Calculated properties

SevenNet-0 (machine-learned potential) run on HfTaO₄ [P4/mmm] finished: frequency of the lowest Γ-point optical mode (negative values denote imaginary frequencies) = -175.8 cm^-1
GGA-PBEsol run on PbTl₂GeTe₂, 2D slab, uniaxial ε = +1.2% along the shortest lattice translation (remark: doubtful) finished: E_vac − E_F = 5.21 eV
MACE-MPA-0 (machine-learned potential) run on Fe₇Co [P2/m] finished: atomic volume = 11.8 A^3/atom
GGA-PBE run on Li2AuBi [F-43m] finished: enthalpy of formation = -0.45 eV atom⁻¹
DFT-LDA run on Ge₅Si₇ [Cm] finished: directionally averaged hole effective mass (harmonic mean) = 0.158 m_e
DFT-LDA run on Sn₂GeSiO₈ [Pm] (remark: doubtful: it includes the strain energy of another functional's geometry) finished: enthalpy of formation = -2.20 eV atom⁻¹
SevenNet-0 (machine-learned potential) run on NaLiTa2O6 [Cmmm] (remark: without LO-TO splitting) finished: highest phonon wavenumber at q = 0 (without LO–TO splitting) = 883 cm^-1
GGA-PBE run on Co2FeAl [Fm-3m], +1.5% uniaxial strain along [001] finished: net magnetization = 1.25 μ_B/atom; vs experiment: unstrained Co2FeAl (Fm-3m): saturation moment per atom = 1.175 μB (polycrystal, 10 K, M-H loop)
DFT-LDA run on RuCo3Si4 [R3], +2% biaxial strain in the (0001) plane finished: calculated band gap E_g = 0.00 eV
MACE-MPA-0 (machine-learned potential) run on Nb6WC2N5 [P3m1], +1% biaxial strain in the (0001) plane finished: atomic volume = 11.1 A^3/atom
PET-OMat-S (machine-learned potential) run on Ga₃Al₂Sb₃Bi₂ [R3m], (0001)-plane biaxial strain: +1% finished: atomic volume = 32.0 A^3/atom
PET-OMAD-S (machine-learned potential) run on Ga3N2P [P3m1] finished: atomic volume = 13.9 A^3/atom
rev-vdW-DF2 run on tantalum arsenide [I4₁md] finished: atomic volume = 17.6 A^3/atom
GGA-PBEsol run on spinel Mg₂VO₄, alternating spin-up and spin-down (001) planes finished: highest spin magnetic moment among all atomic sites = 0.914 μB, ΔE with respect to the FM-initialized state = 24.26 meV per V atom
HSE06@PBE run on KBiHf2O6 [Pmm2] finished: calculated minimum direct energy gap = 4.968 eV
SevenNet-l3i5 (machine-learned potential) run on titanium dioxide(B), (001)-plane biaxial strain: +3% finished: atomic volume = 12.7 A^3/atom; vs experiment: unstrained TiO2 (P42/mnm): volume = 10.41 Å³/atom (diffraction)
MACE-MPA-0 (machine-learned potential) run on ZnCdGaIn3O8 [R3m] finished: enthalpy of formation = -1.67 eV atom⁻¹
CHGNet 0.3.0 (machine-learned potential) run on tetragonal chromium monoboride, uniaxial strain ε = -0.5% along [100] finished: atomic volume = 8.3 A^3/atom; vs experiment: unstrained CrB (Cmcm): volume = 8.50 Å³/atom (diffraction)
GGA-PBEsol run on fluorite-type SiO2 [Fm-3m] finished: enthalpy of formation = -1.68 eV atom⁻¹; vs experiment: SiO2 (amorphous, glass): formation enthalpy = -3.1213 eV/atom
r2SCAN meta-GGA run on PtPdGeSi [Pmc2₁], uniaxial strain ∥ [001]: +1.6%, transverse dimensions constant finished: average DOS within approximately ±0.2 eV of the Fermi level = 0.235 states/eV per atom, strain-induced change in total energy = 2.990 meV/atom, uniaxial stress (tension positive) = 3.777 GPa
MACE-MPA-0 (machine-learned potential) run on Ga₅P₂As₂Sb [Cm], (001)-plane biaxial strain: -1.5% finished: strain-induced change in total energy = 3.710 meV/atom, average of the two in-plane principal stresses (tension taken as positive) = -1.707 GPa
GGA-PBE run on Sb₂OTe₂, 2D slab, under an in-plane biaxial strain of -0.75% finished: ⟨d_NN⟩ = 2.503 Å, thickness between the outermost atoms = 4.211 Å, smallest first-neighbour distance of tellurium = 2.788 Å, maximum first-shell Te–neighbour separation r_max = 3.068 Å
PET-OMat-S (machine-learned potential) run on CPb₃ [P4̄m2] finished: enthalpy of formation = 0.82 eV atom⁻¹
PET-OMAD-S (machine-learned potential) run on CuCoTiO₄ [Imma] finished: bulk modulus = 188 GPa
r2SCAN+rVV10 run on GaB₃N₂As₂ [Pmm2] finished: electron effective mass m* = 0.46 m_e
DFT-LDA run on GeBi₃SbTe₇ [P3m1], (0001)-plane biaxial strain: -1.5% finished: directionally averaged hole effective mass (harmonic mean) = 0.067 m_e
GGA-PBE run on CdF2, sheet, +1% biaxial strain in its plane finished: electron effective mass m* = 0.55 m_e
GGA-PBEsol run on SrC₂N₂S₂ [C2/c], uniaxial strain ε = -2.4% along [010] finished: lattice parameter a = 10.07 Å, unit-cell parameter b = 6.362 Å, c-axis lattice parameter = 8.063 Å, volumetric mass density = 2.622 g cm⁻³, ⟨d_NN⟩ = 1.520 Å, smallest first-neighbour distance of carbon = 1.188 Å; vs experiment: SrC2N2S2 (C2/c): a = 9.855, b = 6.629, c = 8.196 Å (diffraction, on the paper's own axes)
SevenNet-0+D3(BJ) (machine-learned potential) run on InGaP2 [Pmn21], Pm order with 50% unlike pairs finished: energy relative to the ordered P3m1 structure = -12.42 meV/atom
MACE-MPA-0 (machine-learned potential) run on Na2Mn3TaO8 [R-3m] (remark: not the ground state; without LO-TO splitting) finished: highest phonon wavenumber at q = 0 (without LO–TO splitting) = 669 cm^-1
GGA-PBEsol run on KNa3In2Al2 [P-4m2], +1% uniaxial strain along [110], other dimensions held finished: ⟨d_NN⟩ = 3.138 Å, smallest first-neighbour distance of aluminum = 3.117 Å, maximum first-shell Al–neighbour separation r_max = 3.774 Å
HSE06@PBE run on NaTaSO2 [P4/mmm] finished: calculated band gap E_g = 2.56 eV